Computed values

Calculations on In4Se3S (#156) with PET-MAD-S 1.6+D3(BJ) (machine-learned potential) yield a c44 of 10.04 GPa.
With GFN1-xTB (tight binding), we obtain for IrCo3Si4 (#146) a lowest q = 0 optical phonon frequency ν_opt (minus sign if imaginary) of 123.4 1/cm.
Calculations on Sn2Cu3Au3 (#38) ([010] axis strained uniaxially by -3%) with DFT (PBEsol) yield an atomic volume of 16.4 Å^3/atom.
With PBE0@PBE, we obtain for SrBaZr2O6 (P4/mmm) (+1.5% uniaxial strain along [100], other dimensions held) a calculated direct band gap of 6.081 eV.
With DFT (PBE), we obtain for 4H-silver ([1-100] axis strained uniaxially by -0.75%) an electronic DOS in a window of about ±0.2 eV centered on the Fermi energy of 0.273 states/eV per atom and a ⟨vF⟩ of 13.58 10⁵ m/s.
Calculations on HgSb4 (#14) with DFT (PBE) (remark: doubtful: the gap is so narrow that the bands may be inverted) yield a harmonic average of the effective mass of holes over crystal directions of 0.291 m_e.
Calculations on Pd20Eu3As6 (#225) with PBE+U yield an atomic volume of 17.5 Å^3/atom.
Calculations on YLaAl2O6 (P21/c) with SevenNet-l3i5 (machine-learned potential) yield an isotropic shear modulus μ (Hill approximation) of 50.86 GPa, a VRH-averaged elastic modulus E of 131.3 GPa, a Poisson's ratio (Voigt–Reuss–Hill average) of 0.290, a polycrystalline P-wave velocity of 6.080 km/s, a transverse acoustic velocity vT in polycrystalline form of 3.305 km/s and a Debye temperature from elastic constants of 461.3 K.
With revPBE, we obtain for Zn3YC2 (#191) an electronic DOS in a window of about ±0.2 eV centered on the Fermi energy of 0.416 states/eV per atom.
With PET-OMat-S (machine-learned potential), we obtain for Pd3CoTiSi10 (#160) an atomic volume of 15.6 Å^3/atom.
Calculations on alpha′-FeCo with RPBE yield a total magnetic moment per atom of 2.29 μ_B/atom. Measurements on it find a saturation moment per atom of 2.35 μB (CuZn type, 0 K, ordered state).
With GW (G0W0@PBEsol), we obtain for SnSiO4 (#65) (cell parameters taken from SnGeO4) a calculated energy gap of 2.28 eV.
Calculations on AlInO3 (#155) ([0001] axis strained uniaxially by +1.5%) with r2SCAN meta-GGA (remark: doubtful) yield a harmonic average of the effective mass of holes over crystal directions of 1.734 m_e.
Calculations on SnAl2CdO6 (#187) (under 9 GPa pressure) with DFT (PBE) yield an atomic volume of 11.8 Å^3/atom.
With AM05, we obtain for Sn3SiO8 (Pmmm) (-1% biaxial strain in the (010) plane) a calculated energy gap of 0.73 eV.
Calculations on Ga4B2N3P3 (P3m1) (at 6 GPa) with rev-vdW-DF2 yield an electronic DOS in a window of about ±0.4 eV centered on the Fermi energy of 0.148 states/eV per atom.
With DFT-LDA, we obtain for Hf5C5O2 (#12) an electronic DOS in a window of about ±0.4 eV centered on the Fermi energy of 0.153 states/eV per atom.
With DFT (PBEsol), we obtain for ZrHfCN (#160) (-1.6% equibiaxial strain in (0001)) a lattice strain perpendicular to the (0001) planes of 1.018 %.
With DFT (PBEsol), we obtain for elpasolite CLYC a calculated energy gap of 4.85 eV. Experimentally, it has a band gap of 7.5 eV (estimate from optical spectroscopy).
Calculations on MgZn6Se7 (R3m) (-0.8% biaxial strain in the (0001) plane) with DFT (PBE) yield a lattice parameter a of 4.047 Å, a lattice constant c of 70.44 Å, a density of 4.833 g/cc, an average distance from each atom to its closest neighbor of 2.485 Å, a shortest Se–X distance (X in the first shell) of 2.480 Å and a maximum first-shell bond length around selenium of 2.600 Å.
Calculations on LiF2H (#166) (-1% equibiaxial strain in (0001)) with SCAN yield a strain energy Es of 0.929 meV/atom and an avg. in-plane stress (+ = tension) of -1.021 GPa.
Calculations on TaBiBa2O6 (#25) with HSE06 hybrid DFT yield a calculated energy gap of 2.89 eV. When TaBiBa2O6 (R-3) is measured, the band gap is 3.2 eV (film, 40 nm, optical absorption).
With MACE-MPA-0 (machine-learned potential), we obtain for rhombohedral silver bismuth selenide (#166) ([0001] axis strained uniaxially by -1.5%) a strain energy Es of 0.742 meV/atom and a uniaxial stress (+ tensile, − compressive) of -0.621 GPa.
Calculations on HfZrTi2O8 (C2/m) (-1% biaxial strain in the (100) plane) with DFT (PBE) yield a harmonic average of the effective mass of holes over crystal directions of 2.054 m_e.
With GLLB-SC, we obtain for tetragonal SrZrO3 (I4/mcm) (+1.6% uniaxial strain along [001]) (remark: doubtful) a harmonic average of the effective mass of holes over crystal directions of 2.929 m_e.
With DFT (PBEsol), we obtain for Si5Ge3 (#215) (-3% equibiaxial strain in (110)) an atomic volume of 20.1 Å^3/atom.
Calculations on ZnCd2Se3 (#44) with DFT (PBE) yield an E_form of -0.65 eV/atom.
Calculations on 2H-copper gallium oxide (+1.6% equibiaxial strain in (0001)) with GW (G0W0@PBEsol) yield a calculated direct band gap of 2.559 eV. Experimentally, unstrained CuGaO2 (Pna21) has a band gap of 1.47 eV (powder, diffuse reflectance absorption edge).
Calculations on GeSiC2 (#186) with B3LYP yield a calculated direct band gap of 5.313 eV.
With MACE-MPA-0 (machine-learned potential), we obtain for Cu2CdSnO4 (P-3m1) (remark: without LO-TO splitting) a highest optical phonon frequency at Γ of 642 1/cm.
With PET-MAD-S 1.6 (machine-learned potential), we obtain for beta-AuTi3 (-2% equibiaxial strain in (001)) a strain energy Es of 11.57 meV/atom and an avg. in-plane stress (+ = tension) of -5.676 GPa.
With DFT (PBEsol), we obtain for a sheet of SnPtSe4 (+1.2% biaxial strain in its plane) a strain energy Es of 2.881 meV/atom and a mean normal membrane stress (tension positive) of 1.002 N/m.